At the PET-OMat-S (machine-learned potential) level, MnGa2Se4 (I-4) shows a ΔHf of -0.56 eV/atom.

According to GGA-PBEsol, LiMgBO3 (P-1) has a ΔHf of -2.56 eV/atom.

According to r²SCAN, TaFeSr2O6 (Fm-3m) (remark: not the ground state) has a ΔHf of -2.93 eV/atom.

At the HSE level, MgCuPdAu (Pmmm) shows a ΔHf of -0.53 eV/atom.

According to HSE, Hg2GeSiSb4 (I-4) has a ΔHf of 0.06 eV/atom.

At the SG4 level, KNa2Au3As2 (R-3m) shows a ΔHf of -0.36 eV/atom.

According to GGA-PBEsol, SnCa4Te5 (I4/mmm) has a ΔHf of -1.38 eV/atom.

At the GGA-PBEsol level, GaIn3SeS3 (Pm) (remark: doubtful: it relaxed to a cell whose proportions differ from the given one's by over 8%) shows a ΔHf of -0.52 eV/atom.

According to AM05, Ni2CaAs2 (P-3m1) has a ΔHf of -0.60 eV/atom.

According to mBEEF, tin monoselenide (SnSe) (P3m1) (remark: doubtful: it includes the strain energy of another functional's geometry) has a ΔHf of -0.28 eV/atom. Experimentally, SnSe (Pnma) has a formation enthalpy of -91 kJ/mol, or -0.47 eV/atom (298 K, thermochemical tables).

According to vdW-DF2, Sn3Si2C3 (Fmm2) has a ΔHf of 0.61 eV/atom.

At the rVV10 level, ZnCu3O4 (Pmm2) (remark: doubtful) shows a ΔHf of -0.82 eV/atom.

According to vdW-DF2, Ga2AuLa (R-3m) has a ΔHf of -0.58 eV/atom.

At the optB86b-vdW level, Ta6Ge2P (P-62m) (remark: doubtful: it includes the strain energy of another functional's geometry) shows a ΔHf of -0.41 eV/atom.

According to LDA, Cd5Zn2Te7 (Imm2) (remark: doubtful: it includes the strain energy of another functional's geometry) has a ΔHf of -0.36 eV/atom.

According to LDA, ordered Hf0.25Zr0.75O2 (I-42m) (remark: doubtful: it includes the strain energy of another functional's geometry) has a ΔHf of -3.85 eV/atom.